{"compound": "Ta3NbB", "space_group": "Cmcm", "system": "(131) surface", "method": "r²SCAN+rVV10", "work function φ [eV]": 4.35}
{"compound": "LaIrCu", "space_group": "Imma", "system": "(011) surface", "method": "r²SCAN", "work function φ [eV]": 2.91}
{"compound": "BiSc6Se5", "space_group": "C2/m", "system": "(131) surface", "method": "r²SCAN", "work function φ [eV]": 3.06}
{"compound": "CaAu10Al2", "space_group": "Fmmm", "system": "(021) surface", "method": "r²SCAN", "work function φ [eV]": 4.58}
{"compound": "TcMo7", "space_group": "P4/mmm", "system": "(113)-oriented surface", "method": "r²SCAN", "work function φ [eV]": 4.33}
{"compound": "Ba3NaO2", "space_group": "P21/m", "system": "(10-2)-oriented surface", "method": "r²SCAN", "work function φ [eV]": 2.36}
{"compound": "Bi2CoZr6", "space_group": "P-62m", "system": "(10-10)-oriented surface, no spin", "method": "r²SCAN", "work function φ [eV]": 3.89}
{"compound": "Mo4Ta", "space_group": "I4/mmm", "system": "(112)-oriented surface", "method": "r²SCAN", "work function φ [eV]": 4.20}
{"compound": "CoHoSi2", "space_group": "Cmcm", "system": "(131)-oriented surface, no spin", "method": "r²SCAN", "work function φ [eV]": 4.11}
{"compound": "BaMg5Au3", "space_group": "Cmcm", "system": "(041) surface", "method": "r²SCAN", "work function φ [eV]": 3.44}
{"compound": "In3AuZr4", "space_group": "P4/mmm", "system": "(111)-oriented surface", "method": "r²SCAN+rVV10", "work function φ [eV]": 3.88}
{"compound": "CaCu5-type SrCu5", "space_group": "P6/mmm", "system": "(20-21) surface", "method": "r²SCAN+rVV10", "work function φ [eV]": 3.32}
{"compound": "Zr3N2", "space_group": "R-3c", "system": "(01-12)-oriented surface", "method": "r²SCAN+rVV10", "work function φ [eV]": 3.05}
{"compound": "ZnHf3O", "space_group": "Cmcm", "system": "(130)-oriented surface", "method": "r²SCAN", "work function φ [eV]": 3.94}
{"compound": "B2 nickel monoaluminide", "system": "(211)-oriented surface, no spin", "method": "r²SCAN", "work function φ [eV]": 4.68, "expt.": "NiAl (CsCl structure (B2), Pm-3m): work function = 4.81 eV ((110) face, photoemission low-energy cutoff)"}
{"compound": "GaSr2", "space_group": "Pnma", "system": "(100)-oriented surface", "method": "r²SCAN+rVV10", "work function φ [eV]": 2.40}
{"compound": "ZnCo4Ti3", "space_group": "R-3m", "system": "(12-38)-oriented surface", "method": "r²SCAN", "work function φ [eV]": 3.81}
{"compound": "Ni5Pt4", "space_group": "I4/mmm", "system": "(301) surface", "method": "r²SCAN", "work function φ [eV]": 5.05}
{"compound": "CsCl-type AuGd", "system": "(211)-oriented surface", "method": "r²SCAN", "work function φ [eV]": 3.12}
{"compound": "CaCuCd2", "space_group": "Cmcm", "system": "(130) surface", "method": "r²SCAN", "work function φ [eV]": 3.60}
{"compound": "SnTi3", "space_group": "Pm-3m", "system": "(211)-oriented surface", "method": "r²SCAN+rVV10", "work function φ [eV]": 4.07}
{"compound": "Tl4Mg7La3", "space_group": "C2/m", "system": "(100)-oriented surface", "method": "r²SCAN", "work function φ [eV]": 3.03}
{"compound": "AlReSc", "space_group": "Imma", "system": "(001)-oriented surface", "method": "r²SCAN", "work function φ [eV]": 3.84}
{"compound": "V-phase AlSc2Si2", "system": "(211)-oriented surface", "method": "r²SCAN", "work function φ [eV]": 4.13}